Computed values

Crystal; Symmetry; Method; Result; observed
Ni2Sc; #227; r2SCAN+rVV10; "spin moment of Sc 0.00 μB; spin moment of Ni 0.00 μB"; -
CoSc2; #140; vdW-DF3-opt2; "spin moment of Sc 0.00 μB; spin moment of Co 0.00 μB"; -
ScCo2; Fd-3m; HSE06+D3; "spin moment of Sc 0.41 μB; spin moment of Co 1.89 μB"; -
hcp Sc; #194; RPBE; spin moment of Sc 0.31 μB; -
AlSc2; #194; HSEsol; spin moment of Sc 0.25 μB; -
hexagonal InSc3; #194; SCAN; spin moment of Sc 0.41 μB; ordered moment 0.066 μB (for Sc, magnetisation)